First-principles data

compound, space group, case, method, remark, result, measured
coloradoite (mercuric telluride), -, -, RPA@r2SCAN, doubtful: it includes the strain energy of another functional's geometry, formation enthalpy -0.14 eV atom⁻¹, "formation enthalpy -7.6 kcal/mol, or -0.165 eV/atom (298 K)"
Nb6Pd7, R-3m, -, HSE06 hybrid DFT, -, D(E) averaged from about 0.4 eV below to about 0.4 eV above EF 0.841 states/eV per atom, -
PtMoO4, P2/c, -, DFT (PBEsol), -, reflectance (589 nm) 41.38 %; real refractive index (589 nm) 2.222; extinction coefficient at 589 nm 2.186; real refractive index (193 nm) 1.992; extinction coefficient at 193 nm 1.556, -
SiC2N4, Pn-3m, "+3.6% biaxial strain in the (111) plane, other dimensions held", GW (G0W0 from HSE06), "doubtful: the step to a band edge, which was taken from another method's bands, may not hold here", "theoretical direct gap Eg,dir 6.856 eV", -
KHSO3, P-1, -, HSE06 hybrid DFT, -, theoretical electronic band gap 6.41 eV, -
PuCu2Si2, I4/mmm, -, MACE-MPA-0 (machine-learned potential), -, average volume per atom 16.1 Å^3/atom, -
ordered Mg0.4Cd0.6Se, I-4m2, -, CHGNet 0.3.0 (machine-learned potential), -, isotropic shear modulus μ (Hill approximation) 7.19 GPa; Hill Young's modulus EH 20.56 GPa; second-order elastic constant C11 57.83 GPa; second-order elastic constant C12 39.45 GPa; second-order elastic constant C13 45.63 GPa; second-order elastic constant C33 57.68 GPa, -
CsRbZn2SbP, P-3m1, -, DFT (PBEsol), -, second-order elastic constant C44 13.59 GPa; polycrystalline Poisson's ratio ν (Hill average) 0.242; longitudinal acoustic velocity (polycrystalline average) 3.530 km/s; polycrystalline transverse sound velocity 2.059 km/s; Debye temperature ΘD from the average sound velocity 217.5 K, -
Ge2Si, I4/mmm, input structure in space group I4/mmm, r2SCAN-L, -, D(E) averaged from about 0.2 eV below to about 0.2 eV above EF 0.432 states/eV per atom; mean magnitude of the group velocity on the Fermi surface 11.05 10⁵ m/s, -
Ti3VN2, Imma, -, HSE06 hybrid DFT, -, theoretical electronic band gap 0.00 eV, -
VMnFeMg, P4_2/mmc, -, r2SCAN meta-GGA, doubtful, magnetic moment per atom 0.90 μB per atom, -
VTe2 (vanadium ditelluride), Pa-3, -, HSE06 hybrid DFT, doubtful: it includes the strain energy of another functional's geometry, ΔE vs. 1T structure -260.8 meV/atom, -
CuGaSiTe4, I-4, -, DFT (PBEsol), -, formation enthalpy -0.14 eV atom⁻¹, -
GeF4 (germanium(IV) fluoride), C2/c, -, optB86b-vdW, -, theoretical electronic band gap 5.73 eV, -
Ag3PO4, P-43n, "+2.25% biaxial strain in the (001) plane, other dimensions held", DFT (PBEsol), -, strong-absorption edge at α = 10 × 10⁴ cm⁻¹ 3.402 eV; reflectance (589 nm) 15.11 %; real refractive index (589 nm) 2.251; extinction coefficient at 589 nm 0.196; real refractive index (193 nm) 1.784; extinction coefficient at 193 nm 0.947, "unstrained Ag3PO4 (P-43n): refractive index 1.975 (powder, at 589 nm, grain immersion in index oils)"
Ge3Si6C5, R3m, under an applied pressure of 3 GPa, v2-sregTM, -, D(E) averaged from about 0.4 eV below to about 0.4 eV above EF 0.245 states/eV per atom, -
TaNbWMo, F-43m, uniaxially strained by +0.75% along [001], HSE06 hybrid DFT, -, average volume per atom 16.6 Å^3/atom, -
ZnSnS, P3m1, -, DFT-LDA, -, D(E) averaged from about 0.2 eV below to about 0.2 eV above EF 0.331 states/eV per atom; mean magnitude of the group velocity on the Fermi surface 8.570 10⁵ m/s, -
RbAsH4, C2, -, HSE06 hybrid DFT, -, "theoretical direct gap Eg,dir 3.430 eV", -
Mo2Al3, I4/mmm, under an applied pressure of 3 GPa, DFT (PBEsol), -, theoretical electronic band gap 0.00 eV, -
Ta2GaSe2, R-3m, "+1.5% equibiaxial strain in (0001), other strain components zero", OFR2, -, D(E) averaged from about 0.2 eV below to about 0.2 eV above EF 0.464 states/eV per atom, -
Re2GaC, P-6m2, -, DFT-LDA, doubtful: it includes the strain energy of another functional's geometry, formation enthalpy 0.13 eV atom⁻¹, -
Lu5Cu4Al, P4/mmm, -, HSE06 hybrid DFT, -, D(E) averaged from about 0.2 eV below to about 0.2 eV above EF 0.479 states/eV per atom, -
MoC (molybdenum monocarbide), P6_3/mmc, -, HSE06 hybrid DFT, -, formation enthalpy 0.05 eV atom⁻¹, "MoC (phase not stated): formation enthalpy -2 kcal/mol, or -0.0434 eV/atom (298 K)"